Simulation summary

Compound; Symmetry; Case; measured; Method; Remark; Result
tetragonal Cs2CrClBr5; I4mm; biaxially strained by -1.2% in the (001) plane; -; DFT (PBEsol); -; magnetization M 0.23 Bohr magnetons per atom
tetragonal TiW4; I4/m; -; -; DFT (LDA); -; density of states within about 0.2 eV of the Fermi energy 0.561 states/eV per atom
triclinic C17H15NO4; P1; -; -; r2SCAN+D3(BJ); -; formation enthalpy -0.16 eV/atom
orthorhombic K2CuAgHf2Te6; Amm2; -; -; SevenNet-0 (machine-learned potential); without LO-TO splitting; maximum zone-center phonon frequency (no LO-TO splitting) 138 cm-1
MgCdSeTe; R3m; -; -; PET-MAD-S 1.6 (machine-learned potential); -; volume 30.8 A^3/atom
orthorhombic MgZnNa4Si2Se8; Amm2; under 3 GPa pressure; -; hybrid DFT (HSE06); -; CBM effective mass 0.24 m_e
tetragonal RbScHf2O6; P4/mmm; -; -; DFT (PBEsol); -; "mh* (harmonic average over directions) 1.873 m_e; Hill-averaged shear modulus GH 81.13 GPa; modulus of elasticity (Hill average) 206.3 GPa; second-order elastic constant C11 307.8 GPa; second-order elastic constant C12 85.65 GPa"
monoclinic Au7Pd2In2; C2/m; -; -; DFT (r2SCAN); -; "crystal density 14.61 g cm⁻³; mean nearest-neighbour (NN) spacing 2.755 angstrom; lattice constant a 8.869 angstrom; cell parameter along the b axis 9.834 angstrom; length of lattice vector c 5.361 angstrom; lattice angle β of the conventional cell 117.7 deg"
monoclinic Ag3Rh3Cu6Al4; Cm; -; -; hybrid DFT (HSE06); doubtful: it includes the strain energy of another functional's geometry; formation enthalpy -0.34 eV/atom
trigonal Hf3ZrSi2Te2; P3m1; -; -; LDA (VWN); -; density of states within about 0.2 eV of the Fermi energy 0.262 states/eV per atom
cubic CaSiO3 perovskite; -; -; CaSiO3 (P-1): volume 12.56 Å³/atom (diffraction); AFQMC; -; volume 9.1 A^3/atom
tetragonal Y3ZrIr2Rh2; P4mm; -; -; DFT (r2SCAN); -; volume 19.5 A^3/atom
monoclinic V3GaO8; Cm; magnetic moments reversed on every other (010) plane; -; hybrid DFT (HSE06); -; magnetization M 0.00 Bohr magnetons per atom
triclinic CrPtF6; P-1; magnetic moments reversed on every other (100) plane; -; HISS; doubtful: it includes the strain energy of another functional's geometry; energy difference ΔE relative to the ferromagnetically initialised solution -28.28 meV per Cr atom
monoclinic Sr2Sn3O8; C2/m; -; -; hybrid DFT (HSE06); -; computed bandgap 4.13 eV
cubic HgMoF6; Fm-3m; -; -; rev-vdW-DF2; -; formation enthalpy -2.16 eV/atom
trigonal SnGe4C; P3m1; -; -; WC; doubtful: it includes the strain energy of another functional's geometry; formation enthalpy 0.52 eV/atom
triclinic C6H7FO3; P1; -; -; mBEEF; -; computed Eg (direct) 5.703 eV
Li3SbO4; I4/mmm; -; -; DFT (PBEsol); -; "mh* (harmonic average over directions) 1.222 m_e; Hill-averaged shear modulus GH 84.09 GPa; modulus of elasticity (Hill average) 193.6 GPa; second-order elastic constant C11 281.5 GPa; second-order elastic constant C12 71.72 GPa"
monoclinic NbMo; C2/m; -; -; vdW-DF; -; density of states within about 0.2 eV of the Fermi energy 0.682 states/eV per atom
tetragonal V4Ta5; I4/mmm; -; -; PET-OMat-S (machine-learned potential); -; lowest zone-centre optic mode frequency (negative when imaginary) 76.70 cm-1
rhombohedral SnGe4Se2Te3; R3m; -; -; DFT (r2SCAN); doubtful: it includes the strain energy of another functional's geometry; formation enthalpy -0.09 eV/atom
ZnAt2; I-42d; -; -; hybrid DFT (HSE06); -; volume 43.9 A^3/atom
Sc2CrCo3; R-3m; -; -; TM; -; computed bandgap 0.00 eV